First-principles data

- Ga3Al3Sb4As2 in P3m1: HSE06 calculated minimum direct energy gap 0.429 eV
- hexagonal Be3N2, (0001) biaxial strain, ε = +1.5%: DD-r2SCANH calculated minimum direct energy gap 6.911 eV; vs experimental value: Be3N2 (Ia-3): band gap 3.8 eV (film, ellipsometry)
- GaInSc3N5 in Imm2: MGGAC calculated minimum direct energy gap 1.824 eV
- Zr2Sn3SSe9 in P3m1, uniaxial strain ε = +3% along [11-20]: HSE06+D3 calculated minimum direct energy gap 1.604 eV, energy relative to the unstrained structure 7.010 meV/atom, uniaxial stress σ (positive in tension) 2.828 GPa
- SnCdP2 chalcopyrite, (001) biaxial strain, ε = +3%: HSE06 calculated minimum direct energy gap 0.954 eV, energy relative to the unstrained structure 11.25 meV/atom, mean in-plane normal stress in the tension-positive convention 2.374 GPa; vs experimental value: unstrained SnCdP2 (chalcopyrite, I-42d): band gap 1.17 eV (298 K, direct)
- rhombohedral WS2, under +3% shear between [1-100] and [11-20]: HSE06+D3 calculated minimum direct energy gap 2.420 eV, orientationally averaged effective hole mass (harmonic average) 0.651 m₀, energy relative to the unstrained structure 4.990 meV/atom, shearing stress 3.100 GPa; vs experimental value: WS2 (single layer, P63/mmc): hole mass 0.39 m_e (monolayer, film, 300 K, parabolic fit of ARPES bands); unstrained WS2 (3R, R3m): smallest direct gap 2.06 eV (77 K, A exciton transition energy, exciton binding not added)
- S in P3221, +4.5% biaxial strain in the (11-20) plane: evGW@r2SCAN calculated minimum direct energy gap 4.311 eV
- α-CF4 in C2/c, +0.5% biaxial strain in the (001) plane: HSE06+D3 calculated minimum direct energy gap 11.84 eV, energy relative to the unstrained structure -0.072 meV/atom, mean in-plane normal stress in the tension-positive convention 0.085 GPa
- cotunnite HfO2 in Pnma, (001) biaxial strain, ε = -3%: PBEsol calculated minimum direct energy gap 3.155 eV; vs experimental value: unstrained HfO2 (phase not stated): smallest direct gap 5.9 eV
- In3AlBr12 in C2: sX-LDA calculated minimum direct energy gap 3.640 eV
- SnTeS4 in P2/m, +1.5% shear strain between [100] and [010]: HSE06+D3 calculated minimum direct energy gap 1.690 eV, energy relative to the unstrained structure 0.094 meV/atom, shearing stress 0.078 GPa
- Zn4MgSe4Te in Imm2, (001) biaxial strain, ε = -3.6%: BLYP calculated minimum direct energy gap 1.259 eV